{"formula": "orthorhombic PrScO₃", "xc": "vdW-DF-cx", "formation energy [eV atom⁻¹]": -3.63}
{"formula": "rock-salt RbBr", "sg": "Fm-3m", "xc": "PBE+D3", "highest zone-centre mode frequency (LO/TO splitting included) [cm^-1]": 124, "zone-centre longitudinal optic mode frequency [cm^-1]": 124, "observed": "zone-centre LO phonon = 129 cm⁻¹"}
{"formula": "post-perovskite CaIrO₃", "xc": "r²SCAN+rVV10", "a-axis lattice constant [Å]": 3.163, "lattice constant b [Å]": 9.725, "lattice parameter c [Å]": 7.270, "observed": "a = 3.147, b = 9.863, c = 7.299 Å (post-perovskite, Cmcm setting, quoted from earlier work, on the paper's own axes)"}
{"formula": "α-V₂O₅", "xc": "rVV10", "calculated min. direct gap [eV]": 1.96, "observed": "smallest direct gap = 2.3 eV (powder, diffuse reflectance)"}
{"formula": "Cs₂CdGe₃S₈", "sg": "#19", "xc": "DFT-r2SCAN", "atomic volume [Å³ per atom]": 29.9, "observed": "volume = 28.32 Å³/atom (293 K, diffraction)"}
{"formula": "NaClO3", "sg": "P213", "xc": "r²SCAN+rVV10", "total (electronic + ionic) dielectric constant": 5.0, "observed": "static permittivity = 5.28"}
{"formula": "Rh2O3", "sg": "R-3c", "xc": "DFT-PBE", "calculated electronic band gap [eV]": 0.58, "observed": "band gap = 1.4 eV (I)"}
{"formula": "YCrO4", "sg": "I41/amd", "xc": "vdW-DF2", "atomic volume [Å³ per atom]": 14.0, "observed": "volume = 13.17 Å³/atom (diffraction)"}
{"formula": "PbCl2-type ThS2", "sg": "Pnma", "xc": "DFT (LDA)", "a-axis lattice constant [Å]": 7.153, "lattice constant b [Å]": 4.194, "lattice parameter c [Å]": 8.510, "observed": "a = 7.267, b = 4.273, c = 8.615 Å (diffraction, on the paper's own axes)"}
{"formula": "BaGa4Se7", "sg": "Pc", "case": "on the r2SCAN+rVV10 structure", "xc": "evGW0", "calculated electronic band gap [eV]": 3.24, "observed": "band gap = 2.91 eV (80 K)"}
{"formula": "Pr₂Te₄O₁₁", "sg": "#15", "xc": "AM05", "remark": "4f levels left out", "calculated min. direct gap [eV]": 3.49}
{"formula": "C15 ZrFe2", "sg": "Fd-3m", "xc": "PBEsol, at 300 K with vibrations, on the crystal relaxed again in that", "atomic volume [Å³ per atom]": 13.9, "observed": "volume = 14.83 Å³/atom (diffraction)"}